{"compound": "HfTiO4", "space_group": "I41/amd", "method": "optB86b-vdW", "calculated direct band gap [eV]": 3.537}
{"compound": "LaYO3", "space_group": "P3m1", "system": "at 6 GPa", "method": "LDA", "calculated direct band gap [eV]": 4.294}
{"compound": "ordered Ge0.75Si0.25", "space_group": "P-4m2, No. 115", "method": "HSE06", "calculated direct band gap [eV]": 1.255}
{"compound": "rhombohedral Al4C3", "space_group": "R-3m", "system": "at 8 GPa", "method": "AM05", "calculated direct band gap [eV]": 1.880}
{"compound": "Al3P2Sb", "space_group": "P3m1", "method": "HSE06@PBE", "calculated direct band gap [eV]": 1.399}
{"compound": "wurtzite ZnS", "space_group": "P63mc", "system": "-0.75% biaxial strain in the (0001) plane", "method": "PBE0@PBE", "calculated direct band gap [eV]": 4.231, "measured": "unstrained ZnS (2H, P63mc): band gap 3.91 eV (2 K, gap at Gamma)"}
{"compound": "rock-salt AgCl", "space_group": "Fm-3m", "system": "at 6 GPa", "method": "GFN1-xTB (tight binding)", "calculated direct band gap [eV]": 3.297, "measured": "AgCl (Fm-3m) at ambient pressure: smallest direct gap 5.15 eV (single crystal, direct transition at zone centre)"}
{"compound": "perovskite KMgF3", "space_group": "Pm-3m", "method": "WC", "calculated direct band gap [eV]": 7.469}
{"compound": "GaAs", "method": "GW (G0W0 from PBEsol)", "calculated direct band gap [eV]": 1.163, "measured": "band gap 1.43 eV (bulk)"}
{"compound": "zinc-blende ZnO", "method": "GGA-PBE", "calculated direct band gap [eV]": 0.687, "measured": "band gap 3.27 eV (zinc blende)"}
{"compound": "CaAl2Si2-type BaCd2As2", "space_group": "P-3m1, No. 164", "method": "GGA-PBE", "calculated direct band gap [eV]": 0.378, "measured": "band gap 0.4 eV (CaAl2Si2-type trigonal, ceramic, four-probe electrical resistivity versus temperature)"}
{"compound": "cubic BAs", "system": "+0.8% biaxial strain parallel to (111)", "method": "MS2", "calculated direct band gap [eV]": 3.800, "measured": "unstrained BAs (zinc blende, F-43m): smallest direct gap 4.12 eV (300 K, spectroscopic ellipsometry)"}